GaSbO₄ (No. 65) was studied in r2SCAN+U, where its calculated lowest direct bandgap equals 1.93 eV and its calculated electronic band gap Eg with SOC included equals 1.94 eV.
Ca₂CdAs₂ (No. 36) was studied in HSE06+D3, where its calculated lowest direct bandgap equals 1.60 eV, its calculated electronic band gap Eg with SOC included equals 1.43 eV, its crystal density equals 4.79 g cm⁻³ and its energy above the lowest-energy combination of other phases equals -40 meV per atom. In the lab, it shows a band gap of 1.0 eV (UV/vis absorption).
Within hybrid DFT (HSE06), Mg2PbSiAs4 (I-4) is found to have a calculated lowest direct bandgap of 1.32 eV.
AgSeCN (No. 160) was studied in hybrid DFT (HSE06), where its calculated lowest direct bandgap equals 3.25 eV, its calculated electronic band gap Eg with SOC included equals 2.87 eV, its crystal density equals 3.35 g cm⁻³ and its energy above the lowest-energy combination of other phases equals 356 meV per atom.
NaFeO₂ (No. 194) was studied in r2SCAN+U, where its calculated lowest direct bandgap equals 2.06 eV.